Computed values

With HSE06, we obtain for a HfVO₄(001) slab (#14) (t_film = 14.6 Å) a calculated electronic band gap of 1.03 eV. With HISS+SOC, we obtain for La₂ZnPtO₆ (#148) a calculated electronic band gap of 4.49 eV. With HSE03+SOC, we obtain for a full-Heusler MgPd₂Sb(110) slab (t_film = 6.8 Å) a calculated electronic band gap of 0.00 eV. Calculations on CaMgInZn₄ (#119) with MS0 yield a calculated electronic band gap of 0.00 eV. Calculations on Ta₃V₃N₁₀ (#38) with PBEsol yield a calculated electronic band gap of 0.40 eV. With HSE03, we obtain for a Ga₂Al₃P₅(100) slab (#5) (t_film = 12.9 Å) a calculated electronic band gap of 0.96 eV. Calculations on the (110) surface of Co2NiCu2 (I4mm) (5.2 Å film) with r2SCAN yield a calculated electronic band gap of 0.00 eV. Calculations on a ScNiP(010) slab (#62) (t_film = 7.4 Å) with AM05 yield a calculated electronic band gap of 0.00 eV. Calculations on Li3CeBi2 (P-3m1) with PBEsol yield a calculated electronic band gap of 0.00 eV. With HSE06, we obtain for Ba₂SrGaO (#123) a calculated electronic band gap of 0.00 eV. Calculations on a slab model of the (112̄0) surface of KBaBi (thickness ≈ 12 Å) with N12-SX yield a calculated electronic band gap of 0.15 eV. Calculations on a Ca₂YAu₃(010) slab (#65) (t_film = 22.8 Å) with HSE06 yield a calculated electronic band gap of 0.00 eV. Calculations on an α-lithium iridate(010) slab (t_film = 12.6 Å) with HISS+SOC yield a calculated electronic band gap of 1.41 eV. Experimentally, bulk Li2IrO3 (C2/m) has a band gap of 0.34 eV (optical conductivity onset). Calculations on a sheet of MnCoO4 (C2/m) (2 layers) with HISS yield a calculated electronic band gap of 3.36 eV. With optB86b-vdW, we obtain for a (110) film of V2MoMn (about 8 Å thick, with Hf for the outermost Mn) a calculated electronic band gap of 0.00 eV. Calculations on In₄AlP₃Sb₂ (#44) with HSE06 yield a calculated electronic band gap of 0.71 eV. Calculations on a NbNi₂(001) slab (#63) (t_film = 11.0 Å) with HSE06 yield a calculated electronic band gap of 0.00 eV. Calculations on La₂PTe (#59) with r2SCAN yield a calculated electronic band gap of 0.00 eV. Calculations on a Zr₂TaSi₂(100) slab (#127) (t_film = 17.1 Å) with vdW-DF-C09 yield a calculated electronic band gap of 0.00 eV. Calculations on a RuRhAl₂(110) slab (#225) (t_film = 10.5 Å) with HSE06 yield a calculated electronic band gap of 0.00 eV. Calculations on TaMoN (#8) with optB88-vdW yield a calculated electronic band gap of 0.00 eV. With HSE06, we obtain for BaSr₃Cu₂ (#12) a calculated electronic band gap of 0.00 eV. With r2SCAN+rVV10, we obtain for Ti₂Ru₃BiSb (#8) a calculated electronic band gap of 0.49 eV. Calculations on Pb₄Ge₂TeSe₅ (#12) with PBEsol (remark: doubtful: the gap is so narrow that the bands may be crossed or inverted) yield a calculated electronic band gap of 0.05 eV. With r2SCAN+rVV10, we obtain for an IrCo₂Ni(112̄0) slab (#187) (t_film = 7.8 Å) a calculated electronic band gap of 0.00 eV. Calculations on a Cs₂MnBr₆(110) slab (#225) (t_film = 11.2 Å) with HISS yield a calculated electronic band gap of 1.43 eV. Calculations on a BaSn₂O₃(001) slab (#74) (t_film = 5.1 Å) with HSE06 yield a calculated electronic band gap of 2.13 eV. Calculations on ScSb₃Se₄Te₂ (#8) with r2SCAN yield a calculated electronic band gap of 0.75 eV. Calculations on Ti₂Mn₃Si (#194) with HSE06 yield a calculated electronic band gap of 0.00 eV. With HSE06, we obtain for a ThSi2-type yttrium disilicide(110) slab (#141) (t_film = 8.3 Å) a calculated electronic band gap of 0.00 eV. In experiments on bulk YSi2 (phase not stated), the band gap is 0 eV (metallic, no gap). With HSE06, we obtain for CaNi₂Ga₂ (#69) a calculated electronic band gap of 0.00 eV. Calculations on a Mo₆Ag(100) slab (#69) (t_film = 7.8 Å) with HSE06 yield a calculated electronic band gap of 0.00 eV.